r²SCAN+rVV10 gives C2H8Br2N4S2Se (space group P21/c) a cell volume per atom of 13.6 Å^3/atom. In the lab, it shows a volume of 13.92 Å³/atom (diffraction).

r²SCAN+U predicts that Mg14MnFeO16 (space group P4/mmm) has a magnetic moment of 0.00 Bohr magnetons per atom.

r2SCAN meta-GGA predicts that YMg9Au3 (space group C2/m) has a mean Bader charge on yttrium atoms of 1.40 e, a mean Bader charge on magnesium atoms of 1.18 e and a mean Bader charge on gold atoms of -3.94 e.

r²SCAN+rVV10 predicts that Tl2PdI2Cl4 (space group C2/m) has a dNN(Pd–Cl) of 2.31 Å, a shortest I–I bond length of 2.84 Å and a dNN(Tl–Cl) of 3.22 Å.

r²SCAN+rVV10 shifted to the HSE06 gap predicts that PbGa2I6 (space group R3) has a refractive index perpendicular to the c axis at 589 nm of 2.45 and a refractive index nc at 589 nm of 2.47.

r²SCAN+U predicts that Sr2Cr2O5N (space group P4/mmm) has a DOS at the Fermi level of 0.30 per eV per atom.

r2SCAN meta-GGA predicts that Sc6AsO12 (space group R-3) has an ωp of 0.83 eV, a root mean square (RMS) electron velocity on the Fermi surface of 0.82 ×10⁵ m/s, a λ × ρ0 of 63.5 ×10⁻¹⁶ Ω m², a minimum plasma energy ħω_p of 0.65 eV, a largest principal plasma frequency of 0.91 eV and a ρλ product along the best axis of 52.9 ×10⁻¹⁶ Ω m².

r²SCAN+rVV10 gives WMo2Te2Se2S2 (space group P3m1) a mean Bader charge on tungsten atoms of 1.50 e, a mean Bader charge on molybdenum atoms of 0.83 e, a mean Bader charge on tellurium atoms of -0.29 e, a mean Bader charge on selenium atoms of -0.54 e and a mean Bader charge on sulfur atoms of -0.76 e.

r²SCAN+SOC gives La5AlSi2O13 (space group Pm) a valence-band spin-splitting energy of 0.00 meV and a conduction-band spin splitting of 0.00 meV.

r²SCAN+rVV10 gives TlMgInCl6 (space group P-31c) a calculated smallest direct band-gap energy Eg,dir of 3.79 eV and a calculated band-gap energy (incl. SOC) of 3.59 eV.

r²SCAN+rVV10 predicts that AgAlGeSe4 (space group I-4) has an effective mass of conduction electrons within the a–b plane of 0.71 m_e and an electron effective mass along c of 0.44 m_e.

r²SCAN+rVV10 predicts that Ba4Nd2Cd3Se10 (space group Cmc21) has a me* of 0.49 m_e.